DFT (PBEsol) predicts that TaW3Se8 (Pmm2) (remark: doubtful: it includes the strain energy of another functional's geometry) has a formation energy of -0.64 eV/atom.
PET-OMat-S+D3(BJ) (machine-learned potential) gives SnGeBi4Te8 (Cm) (remark: without LO-TO splitting) a highest zone-center phonon frequency of 163 cm-1.
As measured, ZrO2 (phase not stated) has an electron affinity of 2.5 eV. DFT (PBEsol) gives the (100) surface of ZrO2 (P42/nmc) (10.8 Å film) an electron affinity of 2.37 eV.
DFT (PBE) predicts that the (100) surface of Y2ScInN4 (I-4m2) (7.2 Å film) has a mean distance to the nearest neighbour of 2.302 Å, a distance between the film's outermost nuclei of 4.767 Å and a shortest distance between two atoms of 2.254 Å.
DFT-LDA gives a nanosheet of PbSeO3 (P21/m) (2 layers) an ionization energy of 6.14 eV.
Measurements on LaFeO3 (Pnma) find a formation enthalpy of -1351 kJ/mol (compiled experimental thermochemistry). WC predicts that LaFeO3 (R-3c) (remark: doubtful: it includes the strain energy of another functional's geometry) has a formation energy of -2.45 eV/atom.
Experiment gives bulk K2PdC2 (P-3m1) a smallest direct gap of 2.55 eV (powder, diffuse reflectance). WC predicts that the (11-20) surface plane of K2PdC2 (P-3m1) (10.4 Å film) has a calculated smallest direct gap of 1.137 eV.
MS2 gives Ga5N2SbAs2 (P1) (remark: doubtful: it includes the strain energy of another functional's geometry) an energy of mixing from Ga5N2As3 and Ga5N2Sb3 in the C2 structure of 15.32 meV/atom.
DFT-LDA predicts that the (001) surface plane of rock-salt RbH (Fm-3m) (11.9 Å film) has a surface energy of 0.19 J/m2.
HSE06 hybrid DFT gives ReSTe (F-43m) a calculated band gap of 0.62 eV.
PBEsol+D3 predicts that CaGa2Si2 (I4/mmm) (remark: doubtful: it includes the strain energy of another functional's geometry) has a formation energy of -0.22 eV/atom.
r2SCAN meta-GGA gives RhNiAs (P4/nmm) a density of states within about 0.2 eV of the Fermi level of 0.149 states/eV per atom.
HSE06+D3(BJ) predicts that a neutral vacant tellurium site in K4SnTe4 (P-43m) (36-atom cell) has a calculated widest gap near the Fermi level of 1.138 eV and a calculated gap between filled and empty levels of 1.138 eV.
SevenNet-l3i5+D3(BJ) (machine-learned potential) gives ScAlO3 (R32) a formation energy of -3.28 eV/atom.
WC predicts that Te2Se (P1) (remark: doubtful: it includes the strain energy of another functional's geometry) has an energy of mixing from Te and Se in the P3121 structure of -38.97 meV/atom.
PET-MAD-S 1.6 (machine-learned potential) gives the (010) surface plane of ordered W0.2Mo0.8 (Fmmm) (8.9 Å film) a surface energy of 3.09 J/m2.
As measured, bulk MgTi2O5 (Cmcm) has a band gap of 3.6 eV (298 K). DFT (PBEsol) gives the (001) surface plane of pseudobrookite MgTi2O5 (5.1 Å film) a calculated smallest direct gap of 3.012 eV.
DFT (PBEsol) predicts that a neutral arsenic-on-phosphorus antisite in Al3PAs2 (P3m1) (24-atom cell, from the pure elements) has a formation energy of 0.25 eV.
DFT (PBEsol) gives Mn2NiZn (P4/mmm) a net magnetic moment of 1.80 μB/atom.
rigid-ion Morse (force field) gives Li4SiO4 (Cmcm) a volume of 9.2 Å³/atom.
Measurements on Ta2O5 (phase not stated) find an electron affinity of 3.2 eV. DFT (PBEsol) gives the (010) surface of Ta2O5 (Cmmm) (13.0 Å film) an electron affinity of 4.75 eV.
r2SCAN meta-GGA gives Si8C7Ge (Pm) (remark: doubtful: it includes the strain energy of another functional's geometry) a formation energy of -0.08 eV/atom.
MACE-MPA-0 (machine-learned potential) predicts that SnC3Si12 (P3m1) has a bulk modulus of 85 GPa.
DFT (PBEsol) predicts that the (100) surface plane of SrPd2Ge2 (I4/mmm) (6.5 Å film) has a surface energy of 1.04 J/m2.